DFT results

Q: What does PET-OMat-S (machine-learned potential) give for cubic BAs (space group F-43m) (+1.6% uniaxial strain along [110])?
A: The volume is 14.1 Å³/atom.
Experimentally, unstrained BAs (F-43m) has a volume of 13.63 Å³/atom (diffraction).

Q: What does GGA-PBEsol give for monoclinic HfO2 (external pressure of 2 GPa)?
A: The volume is 11.2 Å³/atom.
When HfO2 (P21/c) at ambient pressure is measured, the volume is 11.53 Å³/atom (diffraction).

Q: What does MS1 give for Nb2C (space group P-3m1)?
A: The volume is 14.0 Å³/atom.

Q: What does HSE06 give for the Ti-Co-Ni compound Ti4Co7Ni (space group P2/m, No. 10) (external pressure of 5 GPa)?
A: The volume is 11.5 Å³/atom.

Q: What does r²SCAN give for CaZn5S4Te2 (space group P3m1, No. 156)?
A: The volume is 24.0 Å³/atom.

Q: What does r²SCAN give for CdZn3Se2STe (space group Cm, No. 8)?
A: The volume is 24.7 Å³/atom.

Task: estimate the GFN1-xTB (tight binding) result for 3R-WSe2 ((0001) biaxial strain, ε = -0.5%) (remark: doubtful: it relaxed to a cell whose proportions differ from the given one's by over 8%).
Answer: volume 18.6 Å³/atom
In experiments on unstrained WSe2 (P63/mmc), the volume is 20.15 Å³/atom (diffraction).

Q: What does GGA-PBEsol give for the Ti-W compound Ti3W (space group Pm-3n, No. 223)?
A: The volume is 16.1 Å³/atom.

Task: estimate the rev-vdW-DF2 result for Mo2TiSi3 (molybdenum titanium silicide) (space group Amm2, No. 38).
Answer: volume 14.3 Å³/atom

Q: What does r²SCAN give for Nb2GaC MAX phase ((10-10) biaxial strain, ε = +2.4%)?
A: The volume is 14.9 Å³/atom.

Task: estimate the r²SCAN result for ScNbP2 (space group R3m).
Answer: volume 17.3 Å³/atom

Q: What does WC give for LiSc2TaO6 (lithium scandium tantalum oxide) (space group R3, No. 146)?
A: The volume is 11.4 Å³/atom.

Task: estimate the r2SCAN+SOC result for Ba6BiSb2Br3 (space group C2/m).
Answer: volume 43.0 Å³/atom

Task: estimate the MS1 result for Cs2SrSe2O8 (space group R-3m, No. 166).
Answer: volume 18.7 Å³/atom

Q: What does r²SCAN give for MgCdZn2Te3S (space group Cm, No. 8)?
A: The volume is 28.8 Å³/atom.

Q: What does MS2 give for the Co-Cu compound Co3Cu (space group P4/mmm, No. 123)?
A: The volume is 11.0 Å³/atom.

Q: What does r²SCAN give for the Sc-Pd-Sn compound Sc2Pd3Sn2 (space group R3m, No. 160)?
A: The volume is 19.2 Å³/atom.

Task: estimate the GGA-PBEsol result for K5H4F (space group Immm, No. 71).
Answer: volume 21.1 Å³/atom

Task: estimate the GGA-PBEsol result for the Ti-Cr-Ru-Ir compound TiCrRu5Ir (space group Amm2, No. 38) (external pressure of 8 GPa).
Answer: volume 13.1 Å³/atom

Q: What does r²SCAN give for LaTaO4 (space group Cmc21) (+1.5% biaxial strain in the (100) plane)?
A: The volume is 14.0 Å³/atom.
As measured, unstrained LaTaO4 (Cmc21) has a volume of 13.70 Å³/atom (diffraction).

Task: estimate the OFR2 result for Hf3Zn2In (space group P4/mmm) (-0.5% uniaxial strain along [001]).
Answer: volume 18.4 Å³/atom

Q: What does r2SCAN+D3(BJ) give for the Mo-Ru compound MoRu7 (space group Fmm2, No. 42)?
A: The volume is 13.6 Å³/atom.

Task: estimate the r²SCAN result for Ag4C2SO5 (space group Pm, No. 6).
Answer: volume 13.9 Å³/atom

Task: estimate the r²SCAN result for NaScGeBr3Cl3 (space group P1).
Answer: volume 28.1 Å³/atom